First-principles data

Q: What does GGA-PBEsol give for a (110) slab of B2 CoGa (Pm3̄m) (6.1 Å thick)?
A: The work function is 4.89 eV.

Task: estimate the GGA-PBEsol result for the (110) surface of rock-salt ZnO (Fm-3m) (4.5 Å film).
Answer: work function 4.99 eV
Experimentally, ZnO (P63mc) has a work function of 4.45 eV (bulk, approximate).

Q: What does GGA-PBE give for a (112̄0) slab of rhombohedral Al4 Ti1 (R3̄m) (8.8 Å thick)?
A: The work function is 3.70 eV.

Q: What does GGA-PBEsol give for a (010) slab of monoclinic C1 Ge1 O2 Pt2 (Pc) (16.2 Å thick)?
A: The work function is 4.63 eV.

Task: estimate the GGA-PBEsol result for the (10-10) surface of HfZr2N3 (P-3m1) (8.3 Å film).
Answer: work function 3.79 eV

Q: What does GGA-PBEsol give for a (311) slab of cubic Co1 Cu2 (Fm3̄m) (8.2 Å thick) (remark: doubtful: the cells may differ in a second way, such as a distortion that only some of them made, so their differences needn't come from the stated change)?
A: The work function is 4.42 eV.

Q: What does rev-vdW-DF2 give for an ultrathin sheet of rhombohedral graphite (C) (R3̄m) (3 layers thick) (remark: doubtful)?
A: The work function is 4.46 eV.
Measurements on C (P63/mmc) find a work function of 4.8 eV (film, 7 layers, Kelvin probe force microscopy in ultra-high vacuum).

Task: estimate the r²SCAN+rVV10 result for an ultrathin sheet of monoclinic Hf1 Nb1 Te6 Zr1 (Cm) (2 layers thick).
Answer: work function 4.84 eV

Q: What does r²SCAN+SOC give for a film with its surfaces parallel to the (100) planes of Sb1 Sn1 (≈15 Å thick, Sn → Pb substitution at the outermost Sn sites)?
A: The work function is 4.12 eV.

Task: estimate the r²SCAN result for a film with its surfaces parallel to the (101̄0) planes of Pt1 Sn1 (slab thickness of about 7 Å).
Answer: work function 4.40 eV

Task: estimate the GGA-PBEsol result for a (010) slab of monoclinic Hf1 Si2 Ti1 (P2₁/m) (5.6 Å thick).
Answer: work function 4.03 eV

Task: estimate the LDA result for the point defect Bi_{Te} (site 1 of 2) in a sheet of Ge1 Sb2 Se2 Te2 (substituted fraction x = 1/8) (remark: doubtful).
Answer: work function 5.91 eV

Q: What does GGA-PBEsol give for a (001) slab of B11 ZrAg (6.5 Å thick)?
A: The work function is 4.02 eV.

Task: estimate the GGA-PBE result for a (010) slab of MnP-type PdSn (7.8 Å thick).
Answer: work function 4.17 eV

Q: What does LDA give for an ultrathin sheet of hexagonal Nb1 S1 Se1 (P6₃mc) (2 layers thick) (remark: doubtful)?
A: The work function is 5.95 eV.

Q: What does LDA give for a sheet of RhAsI (P3m1) (1 layer) (remark: doubtful)?
A: The work function is 4.78 eV.

Q: What does LDA give for the (100) surface of D022-TiGa3 (I4/mmm) (7.5 Å film)?
A: The work function is 4.55 eV.

Task: estimate the GGA-PBEsol result for a (010) slab of orthorhombic Mo1 Ta1 (Cmmm) (9.3 Å thick).
Answer: work function 4.74 eV

Q: What does GGA-PBEsol give for a (100) slab of monoclinic C1 N2 Nb1 W2 (C2) (12.1 Å thick)?
A: The work function is 3.73 eV.

Q: What does rev-vdW-DF2 give for a (001) slab of monoclinic Hf1 Si4 Ti1 (C2/m) (21.7 Å thick)?
A: The work function is 4.49 eV.

Task: estimate the GGA-PBE result for the (010) surface of FeB-type TiSi (Pnma) (7.3 Å film).
Answer: work function 3.95 eV

Task: estimate the GGA-PBEsol result for a film with its surfaces parallel to the (001) planes of Cu3 Ni2 (~12 Å thick ({110} of the parent cubic lattice), outermost Cu replaced by Au).
Answer: work function 5.25 eV

Q: What does LDA give for a (112̄0) slab of rhombohedral C4 Ge1 Si3 Sn2 (R3m) (6.8 Å thick)?
A: The work function is 4.75 eV.

Task: estimate the GGA-PBEsol result for the (10-10) surface of alpha-Zr (P63/mmc) (13.8 Å film).
Answer: work function 3.90 eV
In experiments on Zr (P63/mmc), the work function is 4.05 eV (photoelectric measurement).